Computed values

LDA gives tetragonal ordered Sn0.5Si0.5O2 (space group I41md) a conduction-band effective mass of 0.30 m_0.
PBEsol gives NiSi2 (space group Fm-3m) a mean density of states in a window of roughly ±0.2 eV centred on EF of 0.305 states/eV per atom and a ⟨vF⟩ of 6.836 10⁵ m/s.
r2SCAN predicts that orthorhombic Cr3 O12 Sr4 Zr1 (space group Cmmm) has a total magnetic moment per atom of 0.3 μB per atom.
r2SCAN gives rhombohedral manganese titanate (space group R3c) (-1.5% isotropic strain within the (0001) plane) a maximum local spin moment of 4.399 μB, an energy relative to the unstrained structure of 5.592 meV/atom and a mean in-plane stress σ∥ (positive = tensile) of -5.502 GPa. As measured, unstrained MnTiO3 (R3c) has an ordered moment of 3.9 μB (for Mn, 2 K, neutron diffraction).
revPBE gives tetragonal Co1 P2 Zr1 (space group P4/nmm) (+2% strain applied along the [001] axis) a mean density of states in a window of roughly ±0.2 eV centred on EF of 0.603 states/eV per atom.
PBE gives hexagonal Cr12 Fe1 Ti1 Zr2 (space group P-6m2) a maximum local spin moment of 0.180 μB.
MACE-MPA-0 (machine-learned potential) predicts that monoclinic Ge1 Mo2 Si5 W1 (space group Cm) (-3.6% strain applied along the [010] axis) has an energy relative to the unstrained structure of 29.77 meV/atom and an applied uniaxial stress (σ > 0 for tension) of -19.42 GPa.
PBE gives trigonal C1 Ge5 Sn2 (space group P3m1) a compression modulus of 58 GPa.
PET-OMat-S (machine-learned potential) predicts that rock-salt sodium fluoride (space group Fm-3m) (-0.75% isotropic strain within the (111) plane) has an energy relative to the unstrained structure of 0.429 meV/atom and a mean in-plane stress σ∥ (positive = tensile) of -0.700 GPa.
B3LYP gives Si5Ge3 (space group P-43m) (-3% biaxial strain in the (110) plane, other dimensions held) a calculated Eg (direct) of 1.303 eV.
PBE gives Ni2InBi (space group Immm) (on the lattice of Ni2InSb) a mean density of states in a window of roughly ±0.2 eV centred on EF of 0.569 states/eV per atom and a ⟨vF⟩ of 5.365 10⁵ m/s.
HSE06@PBE gives orthorhombic Cd3 Mg2 Te6 Zn1 (space group C222) (+0.5% strain applied along the [100] axis) a calculated electronic band gap of 2.0 eV.
PBEsol predicts that Ti2SiGeO8 (space group Imm2) (on the lattice of Sn2SiGeO8) has a calculated Eg (direct) of 1.193 eV.
PBE predicts that Sr2PtO2S2 (space group Imm2) (+1% uniaxial strain along [001]) has an energy relative to the unstrained structure of 0.798 meV/atom and an applied uniaxial stress (σ > 0 for tension) of 1.455 GPa.
GLLB-SC predicts that hexagonal germanium carbide (space group P63/mmc) has a calculated electronic band gap of 1.5 eV.
PBEsol+D3(BJ) predicts that SrAgSF (space group P4/nmm) (-1.2% uniaxial strain along [001]) has an energy relative to the unstrained structure of 0.455 meV/atom and an applied uniaxial stress (σ > 0 for tension) of -0.710 GPa.
PBE+D3 predicts that InGa7Se4S4 (space group Cm) (-2% uniaxial strain along [010]) has an energy relative to the unstrained structure of 2.694 meV/atom and an applied uniaxial stress (σ > 0 for tension) of -1.750 GPa.
PBE gives tetragonal Bi1 Na1 O6 Sn2 (space group P4mm) a formation energy of -1.5 eV atom⁻¹.
optB88-vdW gives tetragonal Mg1 Si8 Ti11 (space group P4/m) a mean density of states in a window of roughly ±0.4 eV centred on EF of 0.753 states/eV per atom.
PBE predicts that MnTe (space group Fm-3m) (+1.5% biaxial strain in the (111) plane, other dimensions held) (remark: not the ground state) has a total DOS at the Fermi energy of 0.709 states/eV per atom, a ⟨vF⟩ of 5.200 10⁵ m/s, a spin polarization near EF of -31.63 %, a maximum local spin moment of 4.071 μB and a mean in-plane stress σ∥ (positive = tensile) of 1.495 GPa. In the lab, unstrained MnTe (NiAs type, P63/mmc) shows an ordered moment of 5 μB (for Mn).
MACE-MPA-0 (machine-learned potential) gives B2 ScAl (space group Pm-3m) (-1.5% biaxial strain in the (001) plane) (remark: without LO-TO splitting) a highest optical phonon frequency at Γ of 284 cm⁻¹.
PBE+D3(BJ) gives trigonal Al1 Bi1 O4 (space group P3221) (in the unit cell of AlSbO4) a calculated electronic band gap of 1.3 eV.
SevenNet-0 (machine-learned potential) gives TiReGe (space group P-62m) a formation energy of -0.5 eV atom⁻¹.
PBE predicts that rhombohedral Cd1 Pb1 S1 Te1 (space group R3m) has a compression modulus of 42 GPa.